We ran PBEsol on Ge3N4 (P31c) and found that its lattice constant a is 8.230 Å and its cell parameter along the c axis is 5.952 Å. In the lab, it shows a = 8.202, c = 5.941 Å (powder).
When Bi substituting for Si (site 5 of 5) in HfSi5N8 (Pm) (1 in 15) is calculated with PBE, the ΔE_sub is 7.13 eV.
When Y₃TlZnAsP₃ (R3m, rhombohedral) is calculated with rev-vdW-DF2, the harmonic average of the effective mass of holes over crystal directions is 0.824 mₑ.
When a slab model of the (110) surface of boron nitride (BN) (ca. 9 Å thick) is calculated with r2SCAN, the CBM depth below vacuum is 4.01 eV.
We ran r2SCAN on the (110) surface of antifluorite Na2Se (Fm-3m) (14.5 Å film) and found that its CBM depth below vacuum is 2.25 eV.
When rutile magnesium fluoride is calculated with PBEsol, the computed Eg (direct) is 6.915 eV. When it is measured, the optical gap is 11.8 eV (single crystal, approximate one-photon absorption edge).
When the (010) surface of GeSi2N4 (P21/m) (7.5 Å film) is calculated with PET-OMAD-S (machine-learned potential), the surface energy σ is 2.55 J/m2.
We ran LDA on the (010) surface plane of HZO (HfZrO₄) (P2₁/c, monoclinic) (d_slab = 9.7 Å) (remark: doubtful: it includes the strain energy of another functional's geometry) and found that its surface energy σ is 1.59 J/m2.
When magnesium on the gold site (next to 2 Ag, 6 Au and 4 Pd) in PdAu₂Ag (P2/m, monoclinic) (Mg doping level: 25%) is calculated with PBE, the electronic DOS in a window of about ±0.4 eV centered on the Fermi energy is 0.270 states/eV per atom.
When the (010) surface plane of ZrGa2-type TiAl₂ (d_slab = 6.0 Å) is calculated with optB88-vdW, the computed electronic band gap is 0.00 eV.
We ran revPBE on the (010) surface plane of tantalum(V) oxide (Ta₂O₅) (Pmmn, orthorhombic) (d_slab = 13.1 Å) and found that its computed Eg (direct) is 2.037 eV. When bulk Ta2O5 (Amm2) is measured, the band gap is 4.0 eV (powder, diffuse reflectance).
When barium on the strontium site in SrCaTi₂O₆ (I4̄2m, tetragonal) (1/4 substitution) is calculated with rSCAN (remark: doubtful: it includes the strain energy of another functional's geometry), the ΔE_sub is 0.56 eV.
We ran LDA on a freestanding sheet of In₆Se₅S (remark: doubtful) and found that its CBM depth below vacuum is 4.52 eV.
When magnesia (MgO) is calculated with PBE0@PBE, the computed Eg (direct) is 6.903 eV. In the lab, it shows a band gap of 7.8 eV (magnesia).
When the (0001) surface plane of hexagonal Mn₃Ga (P6₃/mmc, hexagonal) (d_slab = 4.2 Å) is calculated with PBEsol (remark: doubtful: the cells may be in different spin or electronic states, so their differences needn't come from the stated change), the electronic DOS in a window of about ±0.2 eV centered on the Fermi energy is 1.472 states/eV per atom.
When β-zirconium monosilicide is calculated with PBE+SOC, the computed electronic band gap is 0.00 eV. Experimentally, ZrSi (phase not stated) has a band gap of 0 eV (metallic, no gap).